pyrochlore Lu2Ti2O7 by r2SCAN+rVV10 -> atomic volume 11.3 Å³/atom
Pb3SeO6 (Cmcm, no. 63), pressure: 1.5 GPa by rVV10 -> atomic volume 18.7 Å³/atom
MoAg (Cmmm, no. 65), -2.4% (100) biaxial strain by DFT-PBEsol -> atomic volume 15.7 Å³/atom
Cs4ZnCl6 (Im-3m), -1.5% uniaxial strain along [001] by DFT-PBEsol -> atomic volume 39.8 Å³/atom
kappa-Al2O3 by DFT-PBEsol -> atomic volume 9.0 Å³/atom [experiment: volume = 8.97 Å³/atom (diffraction)]
ZrTaNb2N4 (Pmm2, no. 25), +2.4% (001) biaxial strain by SevenNet-l3i5 (machine-learned potential) -> atomic volume 11.5 Å³/atom
ZrTi3O8 (C2/m), -1% biaxial strain in the (001) plane by PET-MAD-S 1.6 (machine-learned potential) -> atomic volume 10.9 Å³/atom
ordered W0.5Mo0.5N (Pmm2, no. 25), -2% (100) biaxial strain by DFT-PBEsol -> atomic volume 9.8 Å³/atom
Tl2FeGaF7 (Imma, no. 74) by PBE+U -> atomic volume 16.5 Å³/atom
ordered Hf0.25Zr0.75S2 (P-42m, no. 111), pressure: 3 GPa by GFN1-xTB (tight binding) -> atomic volume 19.9 Å³/atom
PdPtGeSi (Pm, no. 6) by DFT-PBEsol -> atomic volume 15.4 Å³/atom
ordered Na0.5Li0.5Cl0.5Br0.5 (R3m, no. 160), pressure: 0.5 GPa by DFT-PBE -> atomic volume 21.6 Å³/atom